Computed values

r2SCAN run on Li₂YO₆I (space group R3̄) finished: conduction-band effective mass = 0.99 m_e
DD-r2SCANH run on CaCu₂O₄ (space group Pmna) finished: computed band gap Eg = 2.6 eV
LC-ωPBE run on KCd₄Sb₃ (space group P4/mmm) finished: mean atomic volume = 30 Å³ per atom
AM05 run on Sr2In2O5 (space group P4/mmm) finished: mean atomic volume = 15 Å³ per atom [lab value: Sr2In2O5 (Ima2): volume 15.46 Å³/atom (diffraction)]